First-principles data

crystal & space group & case & functional & mean atomic volume [A^3/atom] & expt. \\
\hline
TiMo$_3$S$_6$Te$_2$ & P3m1 & -1.6% biaxial strain in the (0001) plane & BEEF-vdW & 21 & - \\
CsCl-type CoSi & Pm-3m & spins alternating (001) planes & rVV10 & 11 & - \\
Nb & Im-3m & -2% uniaxial strain along [001] & PBEsol+SOC & 18 & unstrained Nb (Im-3m): volume = 18.07 Å³/atom (diffraction) \\
Cu$_2$ZnHfS$_4$ & P-42m & - & PET-OMAD-S (machine-learned potential) & 19 & - \\
CaMg$_5$Se$_6$ & C2/m & - & r2SCAN-L & 21 & - \\
C$_5$FeS$_5$ & C2/c & - & r2SCAN+rVV10 & 22 & - \\
C$_2$H$_6$Se$_6$ & P2$_1$/c & - & r2SCAN+D3(BJ) & 19 & - \\
TiAg & Fd-3m & - & r²SCAN & 18 & TiAg (P4/mmm): volume = 17.17 Å³/atom (diffraction) \\
Mg$_2$SnCdTe$_4$ & C2/m & - & PET-MAD-S 1.6 (machine-learned potential) & 28 & - \\
Hf$_2$TaPtS$_8$ & P3m1 & - & r2SCAN+rVV10 & 21 & - \\
Mg$_2$TiSiN$_4$ & Pmc2$_1$ & - & HSE & 11 & - \\
B19 WIr & Pmma & - & PET-OMat-S (machine-learned potential) & 15 & volume = 14.78 Å³/atom (diffraction) \\